Computed values

crystal; space group; system; experiment; theory; remark; result
MgGa2Se3Te; C2; -; -; r²SCAN; -; formation energy per atom -0.83 eV per atom
Ag8Si; I4/mmm; -; -; PBEsol; -; V/N 16.4 Å³/atom
TaCoRu; P6_3/mmc; -; -; r2SCAN+rVV10; -; formation energy per atom -0.24 eV per atom
Ni9In2GaN3; P-3m1; -; -; LDA; -; average DOS within approximately ±0.4 eV of the Fermi level 0.502 states/eV per atom
TiIr2Ga; I4/mmm; -; -; PET-OMat-S (machine-learned potential); -; "second-order elastic constant C44 96.27 GPa; Poisson's ratio (Voigt–Reuss–Hill average) 0.329; isotropic aggregate V_P 4.901 km s⁻¹; v_t (polycrystal) 2.477 km s⁻¹; θ_D from the mean sound velocity 338.0 K"
La2AgAuO4; P-1; -1% uniaxial strain along [010]; -; PBEsol; -; V/N 17.7 Å³/atom
Sr2Cu3O5; Immm; -2.25% biaxial strain in the (001) plane; -; r²SCAN; -; "largest O–ligand distance in the first coordination shell 2.165 Å; lattice strain Δd/d_0 of the (001) planes 2.054 %"
Ge2H7N3O2; P-1; -; -; HSE06+D3(BJ); -; V/N 10.7 Å³/atom
Pb2SeBr2; R-3m; uniaxial [1-100] strain of -1.2%; -; r2SCAN+rVV10; -; V/N 32.5 Å³/atom
Fe3Pt4Al; Pmmm; -; -; rMGGAC; -; calculated band gap E_g 0.00 eV
SnC2N2Te2; P-1; -; -; rev-vdW-DF2; -; hole effective mass (harmonic mean over directions) 0.593 m0
Ta2Pt3; Cmcm; -; -; SOGGA; -; formation energy per atom -0.66 eV per atom
SrAg2SnS3Se; P2_1; -; -; PBEsol; -; formation energy per atom -0.72 eV per atom
SrPbHf2O6; P4/mmm; -; -; SevenNet-0 (machine-learned potential); -; formation energy per atom -2.99 eV per atom
NbNi2; I4/mmm; -; -; MS-PBEl; -; V/N 13.0 Å³/atom
TaWSi3C5; P3m1; -; -; r²SCAN; -; "cell parameter a 3.146 Å; lattice constant c 13.53 Å; D_calc 7.289 g cm⁻³; average nearest-neighbor distance ⟨d_NN⟩ 1.941 Å"
Rb2Sn2SbBi; P3m1; -; -; SevenNet-l3i5 (machine-learned potential); -; softest optical mode frequency at q = 0 (negative if unstable) 18.55 cm-1
antiperovskite Ti3AlN; -; uniaxial [001] strain of +1.2%; -; r²SCAN; doubtful; E(ε) − E(0) -0.845 meV/atom
BaSrFeSbO6; F-43m; -; -; PBEsol+SOC; -; "maximum site-projected spin moment 3.949 Bohr magnetons; largest single-atom μ_orb (magnitude) 0.021 Bohr magnetons"
AgAu5In2; Pmm2; on the lattice of CoAu5In2; -; r²SCAN; -; average DOS within approximately ±0.2 eV of the Fermi level 0.301 states/eV per atom
MgAl2SnO6; R3; -; -; PBEsol; -; calculated band gap E_g 3.24 eV
Bi2O2Se; I4/mmm; uniaxial [100] strain of -0.75%; unstrained Bi2O2Se (I4/mmm): hole mass = 0.3 m_e (single crystal, transverse, ARPES); LDA; doubtful: the gap is so narrow that the bands may be inverted; hole effective mass (harmonic mean over directions) 0.428 m0
YCoIr4; Cmmm; -; -; PBEsol; -; average DOS within approximately ±0.2 eV of the Fermi level 1.328 states/eV per atom
α-PbO2-type MgH2; -; uniaxial [010] strain of +1.6%; -; HSE06; -; "calculated smallest valence-to-conduction band gap at the same k-point 5.017 eV; hole effective mass (harmonic mean over directions) 1.134 m0; E(ε) − E(0) 0.542 meV/atom; stress along the uniaxial loading direction (positive for tension) 1.205 GPa"
Na2Mo2O7; P-1; -; -; PBEsol; -; "softest optical mode frequency at q = 0 (negative if unstable) 39.08 cm-1; mean clamped-ion dielectric constant 3.433; polarization-averaged long-wavelength refractive index 1.853"
AgZnGaS3; Cm; -; -; r²SCAN; -; formation energy per atom -0.73 eV per atom
FePd8Cu2; C2/m; +2% biaxial strain in (001), no Poisson relaxation; -; HSE06; -; calculated band gap E_g 0.00 eV
C10H14N4NiO10; P-1; at 6 GPa; -; r2SCAN+rVV10; -; magnetization M 0.05 Bohr magnetons per atom
Fe2Au5Si; Pbam; -; -; LDA; not the ground state; "average DOS within approximately ±0.4 eV of the Fermi level 0.979 states/eV per atom; spin polarisation near the Fermi level -69.01 %; maximum site-projected spin moment 3.008 Bohr magnetons"
Ba2RhPdSn4; Amm2; -; -; PBEsol+SOC; doubtful: the k-mesh, or the interpolation on it, may be too coarse; average DOS within approximately ±0.2 eV of the Fermi level 0.463 states/eV per atom
In3Al2As4Sb; R3m; -; -; r2SCAN+D3(BJ); doubtful: it includes the strain energy of another functional's geometry; formation energy per atom -0.36 eV per atom
Ga3AlPAs3; P3m1; -1% biaxial strain in the (10-10) plane; -; B3PW91; -; calculated smallest valence-to-conduction band gap at the same k-point 1.982 eV